Computed values

Hg2CuSn (space group #225) by DFT (PBEsol) => average volume per atom 21 Å³ per atom
MgSnGe2O4 (space group #8) by DFT-LDA => average electron effective mass 0.41 m_0
MnSiN2 (space group Cm), -3% uniaxial strain along [001] by SevenNet-0+D3(BJ) (machine-learned potential) => average volume per atom 10 Å³ per atom [experimental value: unstrained MnSiN2 (Pna21): volume = 10.89 Å³/atom (diffraction)]
Ta3W2Pt5 (space group #123), -1.5% (001) biaxial strain by EAM (force field) (remark: doubtful: it relaxed to a cell whose proportions differ from the given one's by over 8%) => average volume per atom 16 Å³ per atom
GePbC2 (space group P-6m2) by rev-vdW-DF2 (remark: doubtful) => Hill shear modulus 32.23 GPa, modulus of elasticity (Hill average) 82.00 GPa, c11 268.6 GPa, c12 128.9 GPa, c13 11.48 GPa, c33 24.65 GPa
Bi2Cr4O9 (space group #55) by r2SCAN meta-GGA => magnetic moment per atom 0.8 μB per atom
Sc3InN4 (space group #65) by DFT-LDA => hole effective mass (harmonic mean over directions) 0.421 m_0
TiSbSe2Te2 (space group #6) by optB88-vdW (remark: doubtful: it relaxed to a cell whose proportions differ from the given one's by over 8%) => DOS near EF (about ±0.2 eV) 0.437 states/eV per atom
HfZr2SnS8 (space group #82), external pressure of 4 GPa by PET-MAD-S 1.6 (machine-learned potential) => average volume per atom 20 Å³ per atom
LaNi2Ge2 (space group #139) by DFT (PBE) => unit cell dimension a 4.216 Å, unit-cell edge length c 9.924 Å, theoretical density 7.561 g/cm³, mean NN distance 2.570 Å [experimental value: a = 4.186, c = 9.904 Å (ThCr2Si2-type body-centred tetragonal, 300 K, powder XRD)]
Pt2NiGe2 (space group Amm2), at 2.5 GPa by DFT (PBE) => DOS near EF (about ±0.2 eV) 0.420 states/eV per atom
LaScO3 (space group #12), -1.5% (100) biaxial strain by DFT (PBEsol) => average volume per atom 16 Å³ per atom [experimental value: unstrained LaScO3 (Pnma): volume = 13.31 Å³/atom (diffraction)]
GeTaCSn (space group #156) by PET-OMat-S (machine-learned potential) => average volume per atom 19 Å³ per atom
RbZn4As3 (space group #123), uniaxial [110] strain of +0.8% by PBEsol+D3(BJ) => average volume per atom 21 Å³ per atom [experimental value: unstrained RbZn4As3 (P4/mmm): volume = 22.52 Å³/atom (200 K, diffraction)]
In2GaP2As (space group #156) by DFT-LDA => ΔEf -0.2 eV per atom
InBNAs (space group P3m1) by DFT (PBEsol) => average volume per atom 15 Å³ per atom
Sc2YAlO6 (space group #187), external pressure of 16 GPa by DFT-LDA => average electron effective mass 0.57 m_0
Li2V3NbO8 (space group #9) by PBE+U => largest atomic spin magnetic moment 1.860 μ_B
FeCo2Ni (space group #156) by MACE-MPA-0 (machine-learned potential) => wavenumber of the lowest-lying optical phonon at the Brillouin zone centre (negative if imaginary) 85.55 cm-1
Si7C6Ge (space group #160), external pressure of 4 GPa by DFT-LDA => DOS near EF (about ±0.4 eV) 0.125 states/eV per atom
MgZnO2 (space group #156), external pressure of 2.5 GPa by GW (G0W0@PBE) => calculated band gap Eg 3.5 eV [experimental value: Mg0.5Zn0.5O (alloy): band gap = 4.5 eV (film)]
HfPtS4 (space group #10) by DFT-LDA => average volume per atom 19 Å³ per atom
CaSrO4 (space group #12) by DFT (PBEsol) => hole effective mass (harmonic mean over directions) 1.288 m_0, Hill shear modulus 34.94 GPa, modulus of elasticity (Hill average) 91.46 GPa, maximum zone-centre vibrational frequency of the computational cell 907.2 cm-1, Poisson's ratio (Voigt–Reuss–Hill average) 0.309, aggregate compressional wave velocity VP 5.654 km s⁻¹
NaGe3P3 (space group Pmc21) by DFT (PBE) => average volume per atom 24 Å³ per atom [experimental value: volume = 22.51 Å³/atom (93 K, diffraction)]